First-principles data

| compound | space group | case | lab value | theory | remark | result |
|---|---|---|---|---|---|---|
| Rh4Ni | I4/m | under an applied pressure of 10 GPa | - | HSE03 | - | density of states within about 0.2 eV of the Fermi level 1.059 states/eV per atom |
| CsTiO6Cl | P312 | - | - | r²SCAN+D3(BJ) | - | formation energy -1.08 eV per atom |
| FeAsSiO | P4mm | - | - | GGA-PBEsol | not the ground state | volume 16.3 Å³ per atom |
| TaMoGa | I4mm | - | - | HSE12s+SOC | - | computed band gap 0.00 eV |
| HfRuIrAl | F-43m | +2% uniaxial strain along [111], other dimensions held | - | HSE | - | computed smallest direct gap 0.553 eV; energy relative to the unstrained cell 7.375 meV/atom; uniaxial stress, positive in tension 7.927 GPa |
| Ta3Mo2 | R-3m | - | - | HISS | - | density of states within about 0.2 eV of the Fermi level 0.599 states/eV per atom |
| K2CaZrS4 | P2/m | - | - | GGA-PBEsol | - | lowest optical phonon at the zone centre (negative if imaginary) 76.05 cm⁻¹ |
| SrZn2GeP | I4mm | - | - | GGA-PBEsol | - | volume 20.2 Å³ per atom |
| NiPd4Al5 | P4/mmm | - | - | GGA-PBEsol | - | lowest optical phonon at the zone centre (negative if imaginary) 67.56 cm⁻¹; resistivity from phonons at 300 K (in the basal plane) 7.773 μΩ cm; resistivity from phonons at 300 K (along c) 9.675 μΩ cm; electron-phonon coupling constant λ 0.413; electrons' mean free path at 300 K 13.65 nm |
| NiAs-type PtSn | P63/mmc | - | - | LDA | - | density of states within about 0.4 eV of the Fermi level 0.374 states/eV per atom |
| WCo2 | Fd-3m | - | - | LDA | doubtful | volume 11.4 Å³ per atom |
| BeAg2SnO4 | I-4 | in the BeAg2GeO4 lattice | - | GGA-PBEsol | - | density of states within about 0.2 eV of the Fermi level 0.351 states/eV per atom |
| normal spinel MgAl2O4 | - | +1.2% [111] uniaxial strain | unstrained MgAl2O4 (Fd-3m): volume = 9.45 Å³/atom (diffraction) | r²SCAN+D3(BJ) | - | volume 9.4 Å³ per atom |
| ordered LiTlS0.5Se1.5 | C2 | - | - | GGA-PBEsol | doubtful | mean electronic relative permittivity 7.805; long-wavelength refractive index (mean over directions) 2.794 |
| Fe2CrCSn | P4/mmm | -1.5% uniaxial strain along [001] | - | LDA | doubtful: the cells may be in different spin or electronic states, so their differences needn't come from the stated change | net magnetic moment 0.84 μB per atom |
| ordered In0.6Ga0.2Al0.2N | R3m | (10-10) in-plane biaxial strain of +3%, no out-of-plane cell relaxation | - | r²SCAN | - | energy relative to the unstrained cell 27.75 meV/atom; mean in-plane stress, positive in tension 10.14 GPa |
| InGa2Sb3 | C222 | - | - | GGA-PBEsol | - | lowest optical phonon at the zone centre (negative if imaginary) 41.61 cm⁻¹; mean lattice thermal conductivity at 300 K 10.77 W/(m K); mean lattice thermal conductivity at 300 K with a single isotope of each element 10.85 W/(m K) |
| Ca3Sc2O7 | I4/mmm | - | - | MACE-MPA-0 (machine-learned potential) | - | formation energy -2.87 eV per atom |
| ordered GaMo0.5W0.5O4F | P-4m2 | -1.6% [100] uniaxial strain | - | DSH | - | computed band gap 6.76 eV |
| KHf2N3 | P-3m1 | - | - | r²SCAN | - | formation energy -1.70 eV per atom |
| HfAg5 | P4/mmm | under biaxial strain of +2% in the (001) plane | - | HSE | - | density of states within about 0.2 eV of the Fermi level 0.512 states/eV per atom; mean in-plane stress, positive in tension 1.321 GPa |
| ordered In0.25Al0.75Se | P6_3mc | under an applied pressure of 4.5 GPa | - | revTPSS | - | computed smallest direct gap 1.999 eV |
| PtH2Br2 | Cmmm | - | - | LDA | - | computed band gap 0.00 eV |
| In3Al3Sb2As4 | P3m1 | under an applied pressure of 2 GPa | - | MS0 | - | volume 27.1 Å³ per atom |
| ordered Hf0.5Zr0.5S1.5Se0.5 | Pm | - | - | rVV10 | - | volume 23.7 Å³ per atom |
| Hf2TiZr6Ag3 | Cmmm | - | - | GGA-PBEsol | - | lowest optical phonon at the zone centre (negative if imaginary) 84.04 cm⁻¹ |
| TaCo3Al2 | P4/mmm | - | - | optB88-vdW | - | density of states within about 0.4 eV of the Fermi level 0.588 states/eV per atom |
| ordered GeS0.8Se0.2 | R-3m | - | - | LDA | without LO-TO splitting | highest zone-center phonon frequency 253 cm⁻¹ |
| ordered Sn0.5Si0.5O2 | Cmmm | ε = +2% along [001], all other strain components zero | - | RS-DDH | - | computed band gap 4.46 eV |
| TiCu3Ga4 | P4/mmm | - | - | SevenNet-l3i5 (machine-learned potential) | - | bulk modulus 111 GPa |
| VFe4AlGe2 | R-3m | - | - | RPA@r²SCAN | - | formation energy -0.22 eV per atom |
| ordered Cs0.5Rb0.5HPo | Amm2 | - | - | WC | doubtful: it includes the strain energy of another functional's geometry | energy of mixing from RbHPo and CsHPo in the Amm2 structure 3.613 meV/atom |